SrPdTe in I41md by HSE06 => average volume per atom 27.2 A^3/atom
MgHgZn2Se3S in Cm, No. 8 by PBEsol => average volume per atom 23.9 A^3/atom
MoW2Ge3Si3 in Amm2, No. 38 by r²SCAN+rVV10 => average volume per atom 14.1 A^3/atom
TlFeBr4 in Pnna, No. 52 by HSE06 (remark: not the ground state) => average volume per atom 37.3 A^3/atom [measured: volume = 33.91 Å³/atom (diffraction)]
NbVW2Ti4C8 in C2/m, No. 12 by MACE-MPA-0 (machine-learned potential) => average volume per atom 10.2 A^3/atom
BaSr3Mg2Si4O14 in Cm by HSE06 => average volume per atom 14.2 A^3/atom
Pb4SSe2Te in R3m, No. 160 by PET-OMat-S (machine-learned potential) => average volume per atom 30.5 A^3/atom
Al2Ga4NP3As2 in Pm, No. 6 by r2SCAN => average volume per atom 19.4 A^3/atom
Na2PdSe2 in Cmc21, No. 36 by PBEsol => average volume per atom 22.2 A^3/atom
Rb2OsCl4Br2 in I4/mmm, No. 139 by SevenNet-l3i5 (machine-learned potential) => average volume per atom 31.7 A^3/atom
Cd4HgSeTe4 in Imm2, No. 44 by r2SCAN => average volume per atom 34.0 A^3/atom
Ba3Au4Cu2 in C2/m, No. 12 by r2SCAN => average volume per atom 27.2 A^3/atom
Rb2VCl3F in Immm, No. 71 by MACE-MPA-0 (machine-learned potential) (remark: not the ground state) => average volume per atom 26.6 A^3/atom
BaSr2In3Sn3H3 in R3 by PBEsol => average volume per atom 24.3 A^3/atom
Sc2AgAuSn2S8 in Imm2, No. 44 by SOGGA11 => average volume per atom 23.0 A^3/atom
AgCuGa2Te3Se in P1, No. 1 by PBEsol => average volume per atom 26.8 A^3/atom
Rb3KZn2Pb2 in Pm, No. 6 by PBEsol => average volume per atom 38.3 A^3/atom
TaRhNi2 in P4/mmm, No. 123 by HSE06 => average volume per atom 12.8 A^3/atom
SnGe4Te5 in Cm, No. 8 by PBEsol => average volume per atom 27.0 A^3/atom
Sr2SbBr in I41/amd, No. 141 by vdW-DF2 => average volume per atom 38.3 A^3/atom
CdHgTe2 in I-42d, No. 122 by r2SCAN => average volume per atom 35.4 A^3/atom
MgZr2N in R3m, No. 160 by PBEsol => average volume per atom 17.7 A^3/atom
RuSn2 in I4/mcm by PBEsol => average volume per atom 19.2 A^3/atom [measured: volume = 19.37 Å³/atom (diffraction)]
ilmenite-type magnesium metastannate by vdW-DF-C09 => average volume per atom 11.7 A^3/atom
CoNiPtSi3 in Pm by BEEF-vdW => average volume per atom 12.6 A^3/atom
Sc4PtCu2Al in R-3m, No. 166 by r2SCAN => average volume per atom 17.8 A^3/atom
V6Cu3Ag in Amm2, No. 38 by PET-OMat-S (machine-learned potential) => average volume per atom 13.5 A^3/atom
ScAl4N5 in Imm2 by PET-MAD-S 1.6 (machine-learned potential) => average volume per atom 11.2 A^3/atom
In5CP3N in Cm, No. 8 by PET-OMAD-S (machine-learned potential) => average volume per atom 17.8 A^3/atom
Bi3Sb5P6Se2 in Cm, No. 8 by PET-OMat-S (machine-learned potential) => average volume per atom 26.2 A^3/atom
Cu4AlGa3Se2Te6 in P1, No. 1 by PBEsol => average volume per atom 25.5 A^3/atom
silver chromium thiophosphate in P2/c, No. 13 by rVV10 (remark: not the ground state) => average volume per atom 20.8 A^3/atom [measured: volume = 20.32 Å³/atom (diffraction)]